{"compound": "Co3PdFe3", "space_group": "R3", "method": "revPBE", "density of states within about 0.2 eV of the Fermi level [states/eV per atom]": 0.860, "spin polarisation near the Fermi level [%]": -67.00, "largest spin moment on one atom [μB]": 2.796}
{"compound": "BaZnAsF", "space_group": "P4/nmm", "method": "HSE06@PBE", "computed smallest direct gap [eV]": 0.914}
{"compound": "Ni3Cu", "space_group": "I4/mmm", "method": "SevenNet-0 (machine-learned potential)", "formation energy [eV per atom]": 0.02}
{"compound": "AlSb", "method": "PBE+SOC", "computed smallest direct gap [eV]": 1.229, "experimental value": "smallest direct gap = 2.32 eV"}
{"compound": "WHfO4", "space_group": "Cmmm", "system": "under biaxial strain of +2.4% in the (001) plane", "method": "PBE", "lattice constant a [Å]": 6.988, "lattice constant b [Å]": 7.166, "lattice constant c [Å]": 2.987, "density [g/cm³]": 9.466, "mean distance to the nearest neighbour [Å]": 2.062, "shortest distance from W to its first shell of neighbours [Å]": 2.045}
{"compound": "CuSn4As3", "space_group": "P-6m2", "system": "using the CuCd4As3 cell parameters", "method": "PBE+D3(BJ)", "density of states within about 0.2 eV of the Fermi level [states/eV per atom]": 0.495}
{"compound": "Ca2ZnO3", "space_group": "Immm", "system": "under biaxial strain of +3.6% in the (001) plane", "method": "PBE", "energy relative to the unstrained cell [meV/atom]": 22.93, "mean in-plane stress, positive in tension [GPa]": 7.829}
{"compound": "In2AlSb3", "space_group": "P3m1", "method": "PET-OMAD-S (machine-learned potential)", "volume [Å³ per atom]": 32.7}
{"compound": "Ge3C2", "space_group": "R3m", "method": "rev-vdW-DF2", "volume [Å³ per atom]": 14.9}
{"compound": "GeSi4C5", "space_group": "I-4", "system": "-3% uniaxial deformation along [110], cell otherwise fixed", "method": "GFN1-xTB (tight binding)", "computed smallest direct gap [eV]": 2.313}
{"compound": "Sr2HfMnO6", "space_group": "P4/mmm", "system": "uniaxially strained by -3% along [001]", "method": "PBE", "remark": "not the ground state", "net magnetic moment [μB per atom]": 0.30}
{"compound": "SrGeTeO6", "space_group": "P312", "method": "r2SCAN", "lattice constant a [Å]": 5.082, "lattice constant c [Å]": 5.442, "density [g/cm³]": 5.237, "mean distance to the nearest neighbour [Å]": 1.980, "experimental value": "a = 5.066 Å (X-ray diffraction)"}
{"compound": "HfSnO4", "space_group": "Cmmm", "system": "uniaxially strained by +1% along [001]", "method": "vdW-DF", "computed smallest direct gap [eV]": 1.738}
{"compound": "CoMnAs2", "space_group": "Pmn2_1", "method": "PBEsol", "density of states within about 0.2 eV of the Fermi level [states/eV per atom]": 0.857, "spin polarisation near the Fermi level [%]": -63.04, "largest spin moment on one atom [μB]": 1.515}
{"compound": "WMoO6", "space_group": "Cmmm", "method": "PBE", "remark": "doubtful: the gap is so narrow that the bands may be inverted", "mean electron effective mass [electron masses]": 0.23}
{"compound": "β-Si3N4", "system": "-2.25% (10-10) biaxial strain, out-of-plane dimension fixed", "method": "WC", "computed smallest direct gap [eV]": 4.598, "experimental value": "unstrained Si3N4 (γ, spinel, Fd-3m): band gap = 5.05 eV (direct)"}
{"compound": "Au2Mn2OF6", "space_group": "Fd-3m", "method": "PBE+U", "volume [Å³ per atom]": 14.0}
{"compound": "SnSi3O8", "space_group": "Immm", "system": "-2% biaxial strain in the (001) plane", "method": "PBE", "mean electron effective mass [electron masses]": 0.36}
{"compound": "IrPdNi2Si4", "space_group": "Pm", "system": "under biaxial strain of -1% in the (010) plane", "method": "SCAN", "density of states within about 0.2 eV of the Fermi level [states/eV per atom]": 0.262}
{"compound": "ScSbO4", "space_group": "Cmmm", "system": "shear strain of +3.6% between the [001] and [010] directions", "method": "PBE", "lowest optical phonon at the zone centre (negative if imaginary) [cm⁻¹]": 118.8, "mean electronic relative permittivity": 4.580}
{"compound": "Cs2SnI6", "space_group": "Fm-3m", "system": "uniaxially strained by -2% along [001]", "method": "HSE06", "computed band gap [eV]": 0.69}
{"compound": "ZrSn2S6", "system": "sheet", "method": "HSE03", "computed band gap [eV]": 1.58}
{"compound": "InAlN2", "space_group": "R-3m", "system": "under biaxial strain of +0.5% in the (0001) plane", "method": "HSE06@PBE", "computed band gap [eV]": 2.94, "experimental value": "Al0.5In0.5N (alloy, wurtzite, P63mc): optical gap = 2.56 eV (film, sputtered on sapphire, degenerate n-type 10^20-10^21 cm-3, Burstein-Moss shifted)"}
{"compound": "RbLaS2", "space_group": "R-3m", "system": "+2.4% (10-10) biaxial strain, out-of-plane dimension fixed", "method": "r2SCAN", "lowest optical phonon at the zone centre (negative if imaginary) [cm⁻¹]": 58.09, "mean electronic relative permittivity": 4.208, "long-wavelength refractive index (mean over directions)": 2.051}
{"compound": "Be2NiZnAl2", "space_group": "Pm", "method": "PET-OMat-S (machine-learned potential)", "volume [Å³ per atom]": 13.2}
{"compound": "Na5LiSe6", "space_group": "P-62m", "method": "PBEsol", "volume [Å³ per atom]": 24.4}
{"compound": "RuRh", "space_group": "R-3m", "system": "-2.25% biaxial strain in the (11-20) plane", "method": "PBEsol", "mean Fermi velocity [10⁵ m/s]": 6.164}
{"compound": "AgAu2In3", "space_group": "P3m1", "method": "PBEsol", "density [g/cm³]": 11.32, "mean distance to the nearest neighbour [Å]": 2.842, "lattice constant a [Å]": 3.288, "lattice constant c [Å]": 13.26, "mean distance from the Ag site to its 6 nearest neighbours [Å]": 2.852}
{"compound": "LaAgOS", "space_group": "P3m1", "system": "+1.6% biaxial strain in the (0001) plane", "method": "PBE", "volume [Å³ per atom]": 23.0, "experimental value": "unstrained LaAgOS (P4/nmm): volume = 18.74 Å³/atom (diffraction)"}
{"compound": "CoNiGe2", "space_group": "Pmc2_1", "method": "LDA", "volume [Å³ per atom]": 12.5}
{"compound": "Ca2ZrSnO6", "space_group": "I4/m", "method": "SevenNet-0 (machine-learned potential)", "remark": "without LO-TO splitting", "highest zone-center phonon frequency [cm⁻¹]": 774}
{"compound": "ScSi2NbO8", "space_group": "I-4m2", "method": "PBE", "mean electron effective mass [electron masses]": 2.05}